When LaScPt2Zn (No. 119) is calculated with DFT (PBEsol), the V/N is 20.3 Å³ per atom.
When ordered Cd0.25Zn0.75O (No. 38) is calculated with PET-OMat-S+D3(BJ) (machine-learned potential), the V/N is 13.8 Å³ per atom.
When Ti2GaS (R3m) is calculated with HSE06 hybrid DFT, the V/N is 15.9 Å³ per atom.
When La6MoO12 (No. 148) (at p = 8 GPa) is calculated with DFT (PBEsol), the V/N is 14.8 Å³ per atom.
We ran AM05 on ordered Hg0.2Mg0.8S (No. 119) and found that its V/N is 23.3 Å³ per atom.
When CrB-type zirconium monosilicide is calculated with OFR2, the V/N is 17.4 Å³ per atom. In the lab, it shows a volume of 17.49 Å³/atom (diffraction).
We ran SCAN on Ag2InGaGeO6 (No. 5) and found that its V/N is 13.6 Å³ per atom.
When AgAu (Pmma) is calculated with DFT-LDA, the V/N is 16.4 Å³ per atom.
When ordered Cs0.5Rb0.5BrF (No. 107) (at p = 1 GPa) is calculated with DFT (PBEsol), the V/N is 27.0 Å³ per atom.
We ran r2SCAN meta-GGA on Au3Zn (No. 194) and found that its V/N is 16.6 Å³ per atom. Experimentally, Au3Zn (Cmce) has a volume of 16.26 Å³/atom (diffraction).
When VNbMoP3 (R3) (+0.8% biaxial strain in the (0001) plane) is calculated with HSE06 hybrid DFT, the V/N is 14.4 Å³ per atom.
When IrPtNi2Ge2 (No. 99) is calculated with r2SCAN meta-GGA, the V/N is 13.3 Å³ per atom.